How well do first-principles methods describe Tb4Sb3 (I-43d)?

Volume. Calculations give 27.94 Å³/atom with DFT (r2SCAN) and 27.46 Å³/atom with r2SCAN+rVV10. Experiment gives 27.44 Å³/atom (diffraction).